Calculated properties

monoclinic La2Ti2O7 was studied in HSEsol, where its lattice constant a equals 7.706 Å, its lattice constant b equals 5.492 Å, its lattice constant c equals 12.951 Å and its cell angle β equals 98.57 degrees. As measured, La2Ti2O7 (P21) has a = 7.81, b = 5.55, c = 13.02 Å (X-ray diffraction, on the paper's own axes).

tetragonal PtS was studied in AM05, where its lattice constant a equals 3.484 Å and its lattice constant c equals 6.043 Å. When it is measured, a = 3.47, c = 6.11 Å (X-ray powder diffraction).